First-principles data

| formula | space group | case | functional | remark | result | measured |
|---|---|---|---|---|---|---|
| tetragonal CsCo2F7 (cesium cobalt fluoride) | P4/mmm | - | r2SCAN+U | - | largest atomic moment 3.08 μB; magnetisation 0.00 T; lead of parallel spins over the best other order -124 meV per magnetic atom | - |
| Tl2ZnSe4 | I-4 | - | r2SCAN | - | net moment 0.00 μB per atom | - |
| monoclinic ReCl5 (rhenium chloride) | C2/c | - | r2SCAN+rVV10 | - | calculated band gap 0.39 eV | - |
| orthorhombic NbON | Pmmn | - | r2SCAN+D3 | - | volume 11.9 Å³ per atom | NbON (P21/c): volume = 10.65 Å³/atom (diffraction) |
| trigonal MnMgBiRbO6 | P312 | - | HSE06 | - | calculated least direct gap 3.79 eV | - |
| orthorhombic SnAs2O7 | P212121 | - | r2SCANh | - | net moment 0.00 μB per atom | - |
| rhombohedral VI3 | R-3 | kelvin: 600 | PBEsol+DMFT on the frontier bands at 600 K, paramagnetic | - | gap of the paramagnet by DMFT on the frontier bands 1.1 eV; lasting local moment by DMFT on the frontier bands 2 μB; instantaneous local moment along one axis by DMFT on the frontier bands 2 μB | VI3 (phase not stated): band gap = 0.6 eV (bulk) |
| orthorhombic InZnON | Pmn21 | - | r2SCAN | - | energy of formation -0.82 eV per atom | - |
| orthorhombic ThCoAl intermetallic | Pnma | spin-unpolarized | r2SCAN | - | volume 18.8 Å³ per atom | - |
| Na2CN2 | C2/m | - | HSE06 | - | calculated least direct gap 4.71 eV | - |
| monoclinic RuICl7 | C2 | - | r2SCAN+rVV10 | the magnetic order is undecided | largest atomic moment 1.18 μB; magnetisation 0.00 T; lead of parallel spins over the best other order -1 meV per magnetic atom | - |
| tetragonal CsTaN2 (cesium tantalum nitride) | I-42d | - | an optimally tuned hybrid (PBE-based, with a spin-orbit correction) | - | calculated excess of the least direct gap over the band gap, by the optimally tuned hybrid 0.08 eV | - |
| monoclinic CaAl2O4 (calcium aluminum oxide) | P21/m | - | r2SCAN | - | calculated band gap 5.33 eV | - |
| KMn2ScS4 | P-3m1 | element: Mn | r2SCAN+U+V (U and V by linear response) | - | largest moment of an atom by r2SCAN+U+V 4.37 μB | - |
| monoclinic Bi2HgBr4 (bismuth mercury bromide) | C2/m | - | r2SCAN+D4 | - | density 6.68 g/cm³ | - |
| SrIr2O6 | P21/m | - | PBE | - | net moment 0.00 μB per atom | - |